r²SCAN+D3(BJ) run on Mg3H4O5 [P-3m1], +1% uniaxial strain along [1-100] finished: theoretical energy band gap = 4.8 eV
DFT-LDA run on wurtzite InN [P63mc], +1.5% uniaxial strain along [1-100], other dimensions held finished: theoretical energy band gap = 0.0 eV [measured: unstrained InN (P63mc): band gap 0.7 eV (approximate)]
HSE06@PBE run on LaYNb₂O₈ [P2], biaxially strained by +0.75% in the (100) plane finished: theoretical energy band gap = 5.4 eV
DFT-LDA run on InAl₅N₅Sb [P3m1] finished: theoretical energy band gap = 0.0 eV
DFT (PBE) run on Tl₂LiInCl₆ [P-3m1], -1% uniaxial deformation along [0001] finished: theoretical energy band gap = 3.5 eV
HSE06 hybrid DFT run on RbFeF₄ (rubidium tetrafluoroferrate(III)) [P4/mmm] finished: theoretical energy band gap = 4.8 eV
DFT (PBE) run on NiAs-type SnCu [P63/mmc], +2.25% uniaxial strain along [0001], other dimensions held finished: theoretical energy band gap = 0.0 eV
HSE06 hybrid DFT run on Cs₂ClBr [P4/mmm], biaxially strained by -3% in the (001) plane finished: theoretical energy band gap = 6.3 eV
HSE06@PBE run on CdS (cadmium sulfide) [P6₃mc] finished: theoretical energy band gap = 2.0 eV [measured: CdS (β, zincblende, F-43m): band gap 2.5 eV]
WC run on IrOTe [P3m1] finished: theoretical energy band gap = 0.0 eV
DFT (PBEsol) run on Hf₄Ni₇Ge₆ [Im-3m], biaxially strained by +4.5% in the (001) plane finished: theoretical energy band gap = 0.0 eV
HSE06@PBE run on GaAlSb2 [Pmc21], +3.6% shear strain between [100] and [010] finished: theoretical energy band gap = 0.8 eV
LDA+U run on Pb₃Ti₂SnO₉ [Pm] finished: theoretical energy band gap = 2.5 eV
HSE06 hybrid DFT run on K₂Sn₂AsSb [P3m1] (remark: doubtful: the step to a band edge, which was taken from another method's bands, may not hold here) finished: theoretical energy band gap = 0.4 eV
DFT (PBEsol) run on HfZr2TiO8 [Cmmm], -3% biaxial strain in the (001) plane finished: theoretical energy band gap = 2.6 eV
DFT (PBEsol) run on Hg5S2Se2Te [Imm2] finished: theoretical energy band gap = 0.0 eV
DFT (PBEsol) run on PX-phase lead titanate, +3.6% equibiaxial strain in (001), other strain components zero finished: theoretical energy band gap = 2.3 eV
GLLB-SC run on Pb₂BiTaO₆ [Amm2] finished: theoretical energy band gap = 3.1 eV
DFT-LDA run on GeSb2Se2Te2, sheet finished: theoretical energy band gap = 0.5 eV
r2SCAN meta-GGA run on InCuO [P-42m] finished: theoretical energy band gap = 0.0 eV
WC run on Sc2O3 [R3m], +1% uniaxial strain along [1-100], other dimensions held finished: theoretical energy band gap = 2.9 eV [measured: unstrained Sc2O3 (cubic, Ia-3): band gap 6.0 eV]
DFT (PBE) run on Ge₃Si₅ [Cm] finished: theoretical energy band gap = 0.5 eV
GLLB-SC run on B₄AlSbAs₄ [Cm], under +1.5% shear between [010] and [001] finished: theoretical energy band gap = 1.1 eV
GLLB-SC run on GeSi₄C₅ [Cm], +1.5% uniaxial deformation along [010] finished: theoretical energy band gap = 2.5 eV
GW (G₀W₀@PBE) run on cubic perovskite TlCaF₃ finished: theoretical energy band gap = 7.0 eV
DFT (PBEsol) run on PbB₂GeO₆ [R-3], biaxially strained by +1.5% in the (0001) plane finished: theoretical energy band gap = 3.4 eV
PBEsol+D3(BJ) run on NaLiS₂ [P-3m1] finished: theoretical energy band gap = 1.1 eV
LAK run on Nb₄C₃N [Pmm2] finished: theoretical energy band gap = 0.0 eV
DFT (PBEsol) run on LiGaS₂ (lithium thiogallate) [Cm] finished: theoretical energy band gap = 0.6 eV [measured: LiGaS2 (Pna21): band gap 4.15 eV]
DFT (PBEsol) run on SrAl₂PbO₆ [P4/mmm], P = 3 GPa finished: theoretical energy band gap = 0.0 eV
vdW-DF-C09 run on Hf₃Zr₂N₅ [R-3m], -1.5% equibiaxial strain in (0001), other strain components zero finished: theoretical energy band gap = 0.0 eV
r2SCAN meta-GGA run on hexagonal close-packed ruthenium, +1% equibiaxial strain in (0001), other strain components zero finished: theoretical energy band gap = 0.0 eV [measured: unstrained Ru (P63/mmc): band gap 0 eV (a metal, no gap)]